crystal  space group  case  method  remark  highest-frequency Γ mode without LO–TO splitting [cm-1]  experiment
triclinic AlPS$_{3}$Se  No. 1  (001) plane strained biaxially by +1.6%, remaining dimensions unchanged  PBEsol  without LO-TO splitting  529  -
tetragonal NbPtAl$_{2}$  No. 123  uniaxial [001] strain of -1.5%  r²SCAN  without LO-TO splitting  343  -
trigonal ordered GaTe$_{0.125}$Se$_{0.875}$  No. 156  uniaxial [11$\bar{2}$0] strain of +0.75%  PET-MAD-S 1.6+D3(BJ) (machine-learned potential)  without LO-TO splitting  307  -
tetragonal ScPS  No. 129  lattice parameters set to ScAsS values  PET-OMat-S (machine-learned potential)  without LO-TO splitting  252  -
hexagonal LiBeAs  No. 194  -  PET-OMat-S (machine-learned potential)  without LO-TO splitting  456  -
tetragonal SrIr$_{2}$As$_{2}$  No. 139  -  PBEsol  without LO-TO splitting  265  -
Pb2Zn3S3Se2  R3m  -  PET-MAD-S 1.6 (machine-learned potential)  without LO-TO splitting  294  -
HfTe2  P63mc  at 6 GPa  rev-vdW-DF2  without LO-TO splitting  202  -
B19 TiPt  -  -  HSE06  without LO-TO splitting  262  -
In2GaAlSe4  C2  -  PET-MAD-S 1.6 (machine-learned potential)  without LO-TO splitting  360  -
In3GaSb4  I-42m  -  MACE-MPA-0 (machine-learned potential)  without LO-TO splitting  194  -
hexagonal RbAuI$_{2}$  No. 194  -  r²SCAN  without LO-TO splitting  205  -
trigonal AgInSe$_{2}$  No. 156  -  PET-OMat-S (machine-learned potential)  without LO-TO splitting  204  AgInSe2 (I-42d): highest zone-centre phonon 219 cm⁻¹ (single crystal, polarised far-infrared reflectivity at room temperature)
tetragonal HfPdAl$_{2}$  No. 123  lattice parameters set to HfPdGa$_{2}$ values  PBEsol  without LO-TO splitting  332  -
orthorhombic Sn$_{2}$GeSiO$_{8}$  No. 44  -  PBEsol  without LO-TO splitting  825  -
tetragonal Na$_{2}$MgCdAs$_{2}$  No. 115  -  PET-OMAD-S (machine-learned potential)  without LO-TO splitting  265  -
cubic LaSeCl  No. 216  -  PBEsol  without LO-TO splitting  178  -
orthorhombic RbHS  No. 63  external pressure of 3 GPa  PBEsol  without LO-TO splitting  2533  -
Ga2Al4N3As3  Cm  -  PBEsol  without LO-TO splitting  678  -
Rb2MnF4  I4/mmm  -  HSE12  not the ground state; without LO-TO splitting  369  -
monoclinic Li$_{2}$CaThTe$_{4}$  No. 10  -  HSE06  without LO-TO splitting  233  -
monoclinic Ta$_{6}$O  No. 12  external pressure of 5 GPa  MACE-MPA-0 (machine-learned potential)  without LO-TO splitting  550  -
MnCo2Al  Fm-3m  -  HSE06  doubtful; without LO-TO splitting  291  -
monoclinic CuGeSiP$_{3}$  No. 8  -  PBEsol  without LO-TO splitting  494  -